First-principles data

crystal  space group  case  functional  remark  computed band gap [eV]  observed
monoclinic Ru₃CoCu₆Al₂  Cm, #8  +4.5% strain along [010], no Poisson relaxation  DFT (PBEsol)  -  0.0  -
InAlWO6  P-31c  -  DFT-LDA  -  2.4  -
orthorhombic GeH₃Cl  Cmc2₁, #36  -  HLE17  -  6.0  -
monoclinic C₄H₇I₂NTe₂  Cc, #9  -  DD-r²SCANH+SOC  -  3.0  -
tetragonal Ag₂NiGeSe₄  I-4, #82  ferromagnetic  BLYP  -  0.0  -
trigonal Zn₂Hg₂SSe₃  P3m1, #156  under biaxial strain of +0.8% in the (0001) plane  PBEsol+U  -  0.0  -
cubic FeN  F-43m, #216  constrained to the ZnN lattice  hybrid DFT (HSE06)  -  0.0  -
orthorhombic Ta₂MoGe₂Si₄  C222, #21  -  mBEEF  -  0.0  -
tetragonal YPb₂TaO₆  I4/m, #87  at a pressure of 6 GPa  DFT (PBEsol)  -  1.8  -
tetragonal TaRhCoZn  I-4m2, #119  -  DFT-LDA  -  0.0  -
hexagonal LaHgPb  P6₃mc, #186  -  hybrid DFT (HSE06)  -  0.0  -
monoclinic CsKTi₂O₁₂I₂  C2, #5  under biaxial strain of +2.4% in the (001) plane  DSH  -  5.7  -
orthorhombic Ag₃NbSeTe₃  Ima2, #46  -  DD-RSH-CAM  -  2.1  -
rhombohedral Y₂CoCrO₆  R-3, #148  -  hybrid DFT (HSE06)  -  3.4  -
TiO  P-62m  -  GFN1-xTB (tight binding)  -  0.0  -
tetragonal Sr₃Sc₂O₆  I4/mmm, #139  -  r²SCAN+rVV10  -  2.9  -
monoclinic RbSc₅Te₄Se₄  Cm, #8  -  DFT-LDA  -  0.4  -
monoclinic Y₂InGaAl₃N₇  Cm, #8  -  GW (G0W0@r²SCAN)  -  2.8  -
tetragonal Cd₂SeTe  P-4m2, #115  -  DFT (r2SCAN)  -  0.9  -
Pd2Ni3In2  C2/m  +1.5% shear strain between [100] and [010]  DFT (PBEsol)  -  0.0  -
rhombohedral Ge₃Bi₂Te₆  R-3m, #166  shear strain of +5.4% between the [1-100] and [0001] directions  hybrid DFT (HSE06)  -  0.9  unstrained Ge3Bi2Te6 (R-3m): band gap = 0.24 eV (0 K, intrinsic conductivity against temperature)
rhombohedral Ca₄Ni₄Si₃Ge  R3, #146  +4.5% (0001) biaxial strain, out-of-plane dimension fixed  hybrid DFT (HSE06)  -  0.0  -
eriochalcite (H₄CuO₂Cl₂)  -  at a pressure of 5 GPa  GW (G0W0@r²SCAN)  -  3.6  -
hexagonal-diamond Ge  -  shear strain of +1.5% between the [0001] and [1-100] directions  DFT (r2SCAN)  doubtful: the gap is so narrow that the bands may be crossed or inverted  0.1  -